{"formula": "SnGe", "sg": "Imm2, No. 44", "case": "under biaxial strain of -0.5% in the (001) plane", "xc": "PET-OMAD-S (machine-learned potential)", "cell volume per atom [Å³/atom]": 28.3}
{"formula": "LiMgAuSn", "sg": "F4̄3m, No. 216", "xc": "DFT (PBE)", "cell volume per atom [Å³/atom]": 18.9, "measured": "volume 16.89 Å³/atom (diffraction)"}
{"formula": "defect chalcopyrite CdAl₂S₄", "sg": "I4̄, No. 82", "xc": "MACE-MPA-0 (machine-learned potential)", "cell volume per atom [Å³/atom]": 23.2, "measured": "volume 22.82 Å³/atom (diffraction)"}
{"formula": "Na₂O", "sg": "Pn3̄m, No. 224", "xc": "PET-OMAD-S (machine-learned potential)", "cell volume per atom [Å³/atom]": 20.8, "measured": "Na2O (Fm-3m): volume 14.25 Å³/atom (diffraction)"}
{"formula": "GeSi₄C₄Sn", "sg": "P3m1, No. 156", "case": "under biaxial strain of +1.5% in the (0001) plane", "xc": "rev-vdW-DF2", "cell volume per atom [Å³/atom]": 13.8}
{"formula": "TiWO5", "sg": "Pm", "case": "+2% biaxial strain in the (001) plane", "xc": "DFT (PBEsol)", "cell volume per atom [Å³/atom]": 12.2}
{"formula": "B2 MnNi", "xc": "DFT-LDA", "remark": "not the ground state", "cell volume per atom [Å³/atom]": 10.9, "measured": "volume 13.23 Å³/atom (diffraction)"}
{"formula": "MnCoGa₂", "sg": "I4/mmm, No. 139", "case": "-2.25% axial strain in the [001] direction", "xc": "DFT (PBEsol)", "cell volume per atom [Å³/atom]": 12.3, "measured": "unstrained MnCoGa2 (Fm-3m): volume 12.47 Å³/atom (diffraction)"}